1. hexagonal Ti4C2GeAl (space group P-6m2): SevenNet-l3i5 (machine-learned potential) shear modulus (Hill average) 70.23 GPa, Young's modulus (Hill average) 180.0 GPa, elastic constant C11 238.9 GPa, elastic constant C12 93.60 GPa, elastic constant C13 81.83 GPa, elastic constant C33 242.4 GPa
2. HfZr2 (space group P6/mmm), -1.5% biaxial strain in the (0001) plane: TM theoretical band gap 0.00 eV [experimental value: unstrained HfZr2 (phase not stated): band gap = 0 eV (a metal, no gap)]
3. tetragonal KGaGeSe4 (space group I-4): PBEsol (remark: doubtful) mean electron mass 0.34 electron masses
4. hexagonal LaHI2 (space group P63/mmc): HSE12s theoretical smallest direct gap 3.976 eV
5. orthorhombic In6P5N (space group C222): r2SCAN theoretical smallest direct gap 0.391 eV
6. cubic CaCdAgIn (space group F-43m): r2SCAN volume 22.5 Å³ per atom
7. hexagonal NaCaAt3 (space group P63/mmc), at 3 GPa: r2SCAN (remark: without LO-TO splitting) top optical phonon 274 cm⁻¹
8. Y2Hf2GeSi (space group P4mm): PET-OMat-S (machine-learned potential) lowest optical phonon at the zone centre (negative if imaginary) 98.38 cm⁻¹
9. trigonal HfTiGe2C4 (space group P3m1): HSE06 energy of formation 0.16 eV per atom
10. RuIn3 (space group P42/mnm), +1.6% uniaxial strain along [110]: r2SCAN lattice constant a 7.073 Å, lattice constant c 7.239 Å, density 8.172 g/cm³, mean distance to the nearest neighbour 2.678 Å, shortest distance from In to its first shell of neighbours 2.654 Å, longest distance from In to its first shell of neighbours 2.787 Å [experimental value: unstrained RuIn3 (P42/mnm): a = 6.995, c = 7.236 Å (powder X-ray diffraction)]
11. cubic InSe (space group F-43m): HSE06+D3(BJ) (remark: doubtful: it includes the strain energy of another functional's geometry) energy relative to the R3m structure 392.3 meV/atom
12. tetragonal Ba2TiS2Te2 (space group I4/mmm), on the lattice of Ba2ZrS2Te2: r2SCAN density of states within about 0.2 eV of the Fermi level 0.194 states/eV per atom
13. Fr2K4I4BrCl (space group Cm): r2SCAN (remark: doubtful) hole mass (harmonic mean over directions) 1.969 m_e
14. KGaTe2 (space group I-42d): PET-MAD-S 1.6 (machine-learned potential) energy of formation -0.84 eV per atom
15. K4AuHCl2 (space group P2/m): HSE06 (remark: without LO-TO splitting) top optical phonon 427 cm⁻¹
16. hexagonal LaScGa4 (space group P6/mmm): PBEsol theoretical band gap 0.00 eV
17. rhombohedral AgRhS2 (space group R-3m): rev-vdW-DF2 volume 19.3 Å³ per atom
18. monoclinic Rb2H2Te (space group C2/c), +0.8% biaxial strain in the (100) plane: PET-OMat-S (machine-learned potential) volume 32.3 Å³ per atom
19. Si2CGe (space group P63mc): r2SCAN+D3(BJ) density of states within about 0.2 eV of the Fermi level 0.147 states/eV per atom
20. Ta3AlC2 (space group P63/mmc): AM05 density of states within about 0.4 eV of the Fermi level 0.190 states/eV per atom
21. orthorhombic SnPbSi2O8 (space group Cmm2): PBEsol (remark: without LO-TO splitting) top optical phonon 814 cm⁻¹
22. tetragonal NbSbP2O10 (space group P4mm): r2SCAN mean electronic relative permittivity 3.692, long-wavelength refractive index (mean over directions) 1.921, birefringence (extraordinary less ordinary index) 0.016
23. trigonal Y2O2Se (space group P-3m1), +2.4% biaxial strain in the (0001) plane: PET-OMat-S (machine-learned potential) volume 18.0 Å³ per atom
24. orthorhombic Cd3Zn2Al (space group Cmmm): r2SCAN density 7.104 g/cm³, lattice constant a 5.427 Å, lattice constant b 15.59 Å, lattice constant c 2.735 Å, mean distance from the Cd site to its first shell of neighbours 3.041 Å
25. orthorhombic LuO3 (space group Cmcm), +1% biaxial strain in the (001) plane: TM density of states within about 0.2 eV of the Fermi level 1.080 states/eV per atom
26. rhombohedral BaPdAu2 (space group R-3m): LDA (remark: without LO-TO splitting) top optical phonon 174 cm⁻¹
27. uzonite (As4S5): r2SCAN+D3(BJ) lowest optical phonon at the zone centre (negative if imaginary) 34.37 cm⁻¹
28. cubic AgZnGe (space group F-43m): HSE06 density of states within about 0.2 eV of the Fermi level 0.294 states/eV per atom, mean Fermi velocity 12.17 10⁵ m/s, shear modulus (Hill average) 3.79 GPa, Young's modulus (Hill average) 11.18 GPa, elastic constant C11 70.98 GPa, elastic constant C12 70.56 GPa
29. FeMn3B2 (space group Fmm2), +2% biaxial strain in the (001) plane: rMS-RPBEl density of states within about 0.2 eV of the Fermi level 1.112 states/eV per atom, energy relative to the unstrained cell 8.596 meV/atom, mean in-plane stress, positive in tension 6.624 GPa
30. orthorhombic BaSrO4 (space group Cmmm): LDA theoretical band gap 2.35 eV
31. cubic Sr2AuAs (space group Fm-3m): r2SCAN volume 27.6 Å³ per atom
32. tetragonal CsRbCaH4 (space group I4mm), +3% shear strain between [100] and [001]: PBEsol (remark: without LO-TO splitting) top optical phonon 1116 cm⁻¹